As measured, FeTiO3 (ilmenite, R-3) has a formation enthalpy of -288.5 kcal/mol. DFT-PBEsol predicts that rhombohedral FeTiO₃ (#161) (remark: doubtful: it includes the strain energy of another functional's geometry) has a formation energy of -2.3 eV/atom. DFT (LDA) gives Ta3MoO6 (R3) (remark: doubtful: it includes the strain energy of another functional's geometry) a formation energy of -2.4 eV/atom. Experimentally, Mg3Bi2 (P-3m1) has a formation enthalpy of -150 kJ/mol (298 K, thermochemical tables). PBE+D3 gives trigonal trimagnesium dibismuthide a formation energy of -0.2 eV/atom. DFT (LDA) gives trigonal Nb₂TaHfN₄ (#156) (remark: doubtful: it includes the strain energy of another functional's geometry) a formation energy of -1.6 eV/atom.